Within PBEsol+D3(BJ), Al4B3P7 (space group Cm, No. 8) (remark: doubtful: it includes the strain energy of another functional's geometry) is found to have a formation enthalpy of -0.29 eV/atom.
SnSi4CGe4 (space group R3m) was studied in DFT (PBE), where its formation enthalpy equals 0.32 eV/atom.
Within MACE-MPA-0 (machine-learned potential), BiRuSr2O6 (space group P4/mmm, No. 123) (remark: without LO-TO splitting) is found to have a highest optical phonon frequency at Γ of 609 cm⁻¹.
Ti2TaC3 (space group P-3m1, No. 164) was studied in DFT (PBEsol), where its ρλ product along [001] equals 10.76 10⁻¹⁶ Ω m².
germanium(IV) nitride (Ge3N4) (space group I-43d, No. 220) was studied in HSE06@PBE, where its computed energy gap equals 3.34 eV.
Within DFT (PBEsol), ordered Sn0.125Si0.875C (space group P3m1, No. 156) is found to have a reciprocal of the direction-averaged inverse hole effective mass of 0.611 m_0.
Within DFT (PBEsol), Pb2TeO5 (space group C2/m, No. 12) is found to have a computed energy gap of 1.27 eV.
Within r2SCAN meta-GGA, β-K2CO3 (space group C2/c) (+1% uniaxial strain along [010]) is found to have a m_e* of 0.59 m_0.
Within DFT (PBEsol), MoAlB3 (space group Cm) is found to have an average nearest-neighbor distance at the 11-coordinate Mo site of 2.390 Å.
LiMg7 (space group P-6m2, No. 187) was studied in LAK (remark: doubtful: it includes the strain energy of another functional's geometry), where its formation enthalpy equals -0.02 eV/atom.
SnGe (space group F-43m) (at 1.5 GPa) was studied in DFT (PBE), where its lattice constant a equals 6.152 Å, its ρ_calc equals 5.457 g cm⁻³, its average nearest-neighbor distance equals 2.664 Å, its minimum first-shell distance around Ge equals 2.664 Å, its distance from Ge to its farthest first-shell neighbor equals 2.664 Å and its volume strain ε_V equals -3.059 %.
Within HSE06@PBE, GeSi3 (space group P2/m) (remark: doubtful: a single step from semilocal orbitals may not be sound here) is found to have a computed lowest direct band-gap energy E_dir of 0.911 eV.
tellurium-I (+2.4% biaxial strain in the (0001) plane) was studied in PET-OMAD-S+D3(BJ) (machine-learned potential) (remark: doubtful: it relaxed to a cell whose proportions differ from the given one's by over 8%), where its lowest zone-centre optic mode frequency (negative when imaginary) equals 60.11 cm⁻¹.
Within DFT (PBE), In3Hg5O4 (space group Cm) is found to have a DOS within ~0.4 eV of E_F of 0.260 states/eV per atom.
HgH2 (space group P42/mnm) was studied in DFT-LDA, where its computed lowest direct band-gap energy E_dir equals 2.151 eV.
Experimentally, unstrained PbCl2 (Pnma) has a volume of 25.91 Å³/atom (diffraction). Within DFT (PBEsol), cotunnite (lead dichloride) (space group Pnma, No. 62) (+2.25% biaxial strain in the (010) plane) is found to have a volume per atom of 26.0 Å³ per atom.